When YScAgCu [F-43m] is calculated with HSE12, the density of states N(E) averaged over approximately E_F ± 0.2 eV is 0.523 states/eV per atom.

We ran r²SCAN on SbAsP6 [R3] and found that its elastic modulus C44 is 36.49 GPa, its mixing energy relative to AsP3 and SbP3 in the R3 structure is 8.088 meV per atom, its polycrystalline Poisson's ratio ν (Hill average) is 0.291, its aggregate compressional wave velocity V_P is 4.295 km/s, its polycrystalline transverse sound velocity is 2.334 km/s and its Debye temperature derived from elastic moduli is 276.7 K.

We ran WC on a (010)-oriented double perovskite Ca2CrSbO6 surface (d_slab = 11.0 Å) (remark: doubtful: it includes the strain energy of another functional's geometry) and found that its surface energy per unit area is 0.98 J m-2.

We ran HSE06+D3(BJ) on neutral Zn_Te in ZnSb2Te [R3m] (28 atoms/cell) and found that its calculated HOMO-LUMO gap is 0.000 eV.

When neutral V_Pd in La5Pd2Au [I4/mcm] (32-atom cell, chemical potentials of the pure elements) is calculated with GGA-PBEsol, the formation energy E_f is 2.14 eV.

When a (11-20)-oriented YScAsTe surface [R3m] (d_slab = 10.0 Å) is calculated with GGA-PBEsol, the electron work function is 3.47 eV.

We ran GGA-PBEsol on a (010)-oriented CaYO4 surface [Cm] (d_slab = 5.6 Å) and found that its electron work function is 4.91 eV.

We ran r²SCAN on neutral V_Ru in YbRu2Si2 [I4/mmm] (25 atoms/cell) and found that its average outward displacement of the defect's nearest neighbors is -0.023 angstrom and its maximum host-atom displacement is 0.052 angstrom.

When a (010)-oriented BaScAuSe3 surface [P21/m] (d_slab = 4.1 Å) is calculated with r²SCAN, the ionisation energy is 5.59 eV.

We ran r²SCAN on neutral Sb_Ga (site 3 of 3) in Ga6AsSb5 [C2] (36 atoms/cell) and found that its average outward displacement of the defect's nearest neighbors is 0.241 angstrom and its maximum host-atom displacement is 0.444 angstrom.

When neutral V_Mg (site 1 of 2) in Mg2Cd3ZnSe6 [Cm] (36-atom cell, chemical potentials of the pure elements) is calculated with SCAN+rVV10 (remark: doubtful: it includes the strain energy of another functional's geometry), the formation energy E_f is 5.38 eV.

When Ta_Nb (11-fold site) in pentaniobium trisilicide [Fmmm] (1-in-20 replacement) is calculated with r²SCAN, the substitution energy E_sub is 0.13 eV.

When As_Si (14-fold site) in Ti2NbSi6 [C222] (1-in-24 replacement) is calculated with r2SCAN+SOC (remark: doubtful: it includes the strain energy of another functional's geometry), the substitution energy E_sub is -0.18 eV.

We ran r2SCAN+D3(BJ) on neutral V_Se (site 2 of 5) in ordered HfS0.5Se1.25Te0.25 [Pm] (48 atoms/cell) (remark: doubtful: the moment doesn't fit the electron count, so bands are partly filled on this k-mesh) and found that its total magnetization of the cell is 0.509 Bohr magnetons and its largest on-site spin moment is 0.055 Bohr magnetons.

We ran r²SCAN on neutral V_Co in Co3Cu3S8 [R-3m] (28 atoms/cell) and found that its density of states N(E) averaged over approximately E_F ± 0.4 eV is 0.492 states/eV per atom.

When Ti6Pt7Al16 [Fm-3m] is calculated with MS-PBEl, the ΔH_f is -0.89 eV atom⁻¹.

We ran SG4 on Br_S (next to 4 Ba and 2 La) in Ba5La3S8 [R-3m] (1-in-16 replacement) and found that its density of states N(E) averaged over approximately E_F ± 0.4 eV is 0.408 states/eV per atom.

When Te_Zn in wurtz-stannite copper zinc silicon sulfide (1-in-4 replacement) is calculated with mBEEF (remark: doubtful: it includes the strain energy of another functional's geometry), the substitution energy E_sub is 3.52 eV.

We ran r²SCAN on a (100)-oriented CsPb2Cl5 surface [Immm] (d_slab = 10.8 Å) and found that its calculated band gap is 3.57 eV. As measured, bulk CsPb2Cl5 (I4/mcm) has an optical gap of 4.46 eV (powder, diffuse reflectance onset).

We ran SevenNet-l3i5 (machine-learned potential) on Cr2CoB2 [P4/mbm] and found that its ΔH_f is -0.43 eV atom⁻¹.

When a (010)-oriented Ta2NbW3 surface [Cmmm] (d_slab = 6.8 Å) is calculated with HSE12, the density of states N(E) averaged over approximately E_F ± 0.2 eV is 0.698 states/eV per atom.

When S_O (site 4 of 4) in La3InO6 [Cmc21] (1-in-24 replacement) is calculated with HSE, the unit-cell parameter a is 9.507 angstrom, the b-axis lattice constant is 12.03 angstrom, the c-axis lattice parameter is 5.858 angstrom, the d_avg (doped site to nearest atom) is 2.405 angstrom and the volume change per atom is 2.397 %.

We ran MS1 on ZrSnPtSeS5 [Cm] (remark: doubtful: it includes the strain energy of another functional's geometry) and found that its ΔH_f is -0.76 eV atom⁻¹.

We ran GGA-PBEsol on a (10-10)-oriented BaSn2Te3 surface [P-3m1] (d_slab = 15.9 Å) and found that its mean distance to the closest neighbouring atom is 3.042 angstrom, its slab thickness between the outermost nuclei is 14.64 angstrom and its minimum interatomic distance is 2.831 angstrom.

We ran PBEsol+DMFT on the (10-11) surface of Fe3AlGe [R-3m] (4.2 Å film) and found that its maximum dynamically screened moment of a d shell in the paramagnetic state is 1.790 Bohr magnetons and its max. d-shell μ_inst is 2.296 Bohr magnetons.

When the (11-20) surface of α-Fe2O3 [R-3c] (9.4 Å film) is calculated with HSE, the magnetic moment per atom is 1.80 Bohr magnetons per atom.

When Sn_Al (site 3 of 6) in RuCu3Al6 [P3m1] (1-in-24 replacement) is calculated with r2SCAN+rVV10 (remark: doubtful: it includes the strain energy of another functional's geometry), the substitution energy E_sub is 0.78 eV.

When SrPtAgGa2 [P4/nmm] is calculated with PET-OMat-S (machine-learned potential) (remark: without LO-TO splitting), the top zone-centre optical mode is 182 cm-1.

We ran r2SCAN+rVV10 on Ta_Ca in orthorhombic calcium zirconate [Pnma] (1-in-8 replacement) and found that its substitution energy E_sub is 5.95 eV.

We ran LDA on a (10-11)-oriented Ca2SF2 surface [P-3m1] (d_slab = 9.0 Å) and found that its ionisation energy is 2.58 eV.

We ran GGA-PBEsol on S_Cl (site 1 of 2) in Na2PbMnCl6 [R3] (1-in-24 replacement) and found that its calculated largest eigenvalue gap in the neighborhood of the Fermi level is 0.624 eV and its calculated HOMO-LUMO gap is 0.142 eV.

We ran GGA-PBEsol on a (110)-oriented Sc2FeAg surface [P4/mmm] (d_slab = 8.8 Å) (remark: doubtful) and found that its surface energy per unit area is 1.62 J m-2.